Simulation summary

Calculations on the ScGaAlN3 (010) surface (No. 44) (4.3 Å thin film) with RPBE yield an IP of 4.21 eV. With PBEsol, we obtain for the (11-20) surface of SrCaSTe (R3m) (11.0 Å film) an IP of 4.24 eV. With LDA, we obtain for the In2GaAl2As5 (11-20) surface (No. 160) (8.3 Å thin film) an IP of 5.25 eV. Calculations on the (010) surface of Ta2O5 (Cmmm) (13.0 Å film) with PBEsol yield an IP of 5.64 eV. With rev-vdW-DF2, we obtain for a nanosheet of SnGeSb4Te8 (No. 12) (1L) an IP of 4.93 eV. With PBEsol, we obtain for the (111) surface of Cu2O (Pn-3m) (10.0 Å film) an IP of 5.04 eV. When it is measured, the ionisation energy is 5.78 eV ((111) face, 90 K, 6 eV laser photoemission). With PBE, we obtain for the beta-germanium nitride (0001) surface (7.7 Å thin film) an IP of 5.94 eV. Calculations on the KLaHf2O6 (100) surface (No. 121) (8.5 Å thin film) with r2SCAN yield an IP of 6.11 eV. Calculations on a nanosheet of InSbSTe2 (No. 160) (1L) with LDA (remark: doubtful) yield an IP of 5.74 eV. With PBEsol, we obtain for a nanosheet of lead(II) bromide (PbBr2) (No. 186) (N = 4 layers) (remark: doubtful) an IP of 6.58 eV. Calculations on a nanosheet of In2AlGaSe2Te2 (No. 6) (N = 2 layers) with r²SCAN+D3(BJ) (remark: doubtful) yield an IP of 5.98 eV. With PBE0@PBE, we obtain for the monoclinic gallium(III) oxide (100) surface (12.1 Å thin film) an IP of 8.79 eV.